Simulation summary

Compound & Space group & System & Functional & Computed maximum gap around the Fermi energy [eV] & Computed E_LUMO − E_HOMO [eV] & observed \\
\hline
SrCaTe₄ & P4/nbm, #125 & lutetium-for-strontium substitution, 25% Lu doping & vdW-DF2 & 0.223 & 0.000 & - \\
LiCuIn2Se4 & I-42m & Cd substituting for In, 1 in 8 & HSE06 & 1.363 & 0.000 & undoped LiCuIn2Se4 (alloy, I-42d): band gap 1.5 eV \\
Rb2ZrBr6 & I4/m & neutral Ar interstitial, 36-atom cell & HISS & 4.384 & 4.384 & - \\
YVO₄ & Cmcm, #63 & lead-for-yttrium substitution, 1 in every 6 substituted & r2SCAN & 2.134 & 0.391 & undoped YVO4 (I41/amd): band gap 3.5 eV (host of activated phosphor) \\